First-principles data

compound	symmetry	system	theory	remark	computed band gap Eg [eV]	observed
ordered Hf0.5Ti0.5Te2	P2/c	-	HSE06+D3(BJ)	-	0.0	-
P	Pa-3	P = 3 GPa	HSE06+D3(BJ)	-	0.0	P (orthorhombic black phosphorus (A17), Cmce) at ambient pressure: band gap 0.35 eV
IrRh2Pt12	I4/m	P = 20 GPa	DFT-PBEsol	-	0.0	-
Mo5Pt4Mn	P4/mmm	-	DFT-HSE06	-	0.0	-
LaBiS	P4/nmm	-	DFT (LDA)	-	0.0	-
BeZn3Se2Te2	Pmm2	-	WC	-	1.3	-
Zn2Si2As3Sb	C2	-	DFT-HSE06	-	1.4	-
Ba3CaS4	P4/mmm	-	DFT-HSE06	-	3.1	-
chalcopyrite-type ZnSiP2	-	-2.4% equibiaxial strain in (110), other strain components zero	GW (G₀W₀@r2SCAN)	-	1.8	unstrained ZnSiP2 (chalcopyrite, I-42d): band gap 2.07 eV
wurtzite InP	P63mc	-	OFR2	-	0.8	InP (P63mc): band gap 1.42 eV (nanostructure, 300 K, photoluminescence)
KPH	P1	-3% [100] uniaxial strain	CAM-B3LYP	-	5.3	-
ordered InOCl0.5Br0.5	Pmm2	-	QSGW	-	4.9	-
In2Sb7	P-31m	-	DFT-PBEsol	-	0.0	-
CH5NO2	Pc	P = 4 GPa	HSE06+D3	-	6.0	-
YFe2C2	I4/mmm	keeping the LaFe2C2 lattice	DFT-HSE06	-	0.0	-
MoGe2	P6222	-	WC	-	0.0	MoGe2 (phase not stated): band gap 0 eV (metallic, no gap)
Zn2Bi2O7	C2/m	-	DFT-HSE06	-	1.1	-
HgO	P3221	+1% [11-20] uniaxial strain	DFT (LDA)	-	1.3	unstrained HgO (Pnma): band gap 2.2 eV
Ti4B2SnPb	P2/m	keeping the Ti4C2SnPb lattice	DFT-PBEsol	-	0.0	-
Sr2RhCoSi2	P-4m2	-	DFT-r2SCAN	-	0.0	-
BN	F-43m	+3.6% shear strain between [110] and [001]	DFT-HSE06	-	5.7	unstrained BN (cubic, F-43m): band gap 6.0 eV
Ti4PtNiAl6	Imm2	biaxial ε∥ = +0.5%, (001) plane	vdW-DF-cx	-	0.0	-
FeCo3Au3	Cm	+1.5% uniaxial strain along [100]	DFT-HSE06	-	0.0	-
RbAgF6	R-3	-	GW (G₀W₀@r2SCAN)	-	5.4	-
La2STeH2	P-3m1	+3% uniaxial strain along [1-100]	evGW0@r2SCAN	-	3.0	-
LaPd4Zn	P-6m2	-	DFT-PBEsol	-	0.0	-
In3GaAl2Sb5P	Cm	-	LDA (VWN)	doubtful: the gap is so narrow that the bands may be crossed or inverted	0.1	-
graphite (C)	P63/mmc	-	r2SCAN+rVV10	-	0.0	band gap 0.0 eV (graphite, 0 K)
pseudobrookite MgTi2O5	-	biaxial ε∥ = -1.6%, (010) plane	DFT-HSE06	-	4.5	unstrained MgTi2O5 (pseudobrookite, Cmcm): band gap 3.4 eV
Ir4Co5Ni	P4/mmm	-	DFT-r2SCAN	-	0.0	-
Pd3S	Cmcm	+3% uniaxial strain along [100]	HISS	-	0.0	-
FeRh2Al3	P4/mmm	shear strain of +1.8% between the [100] and [001] directions	DFT-PBEsol	-	0.0	-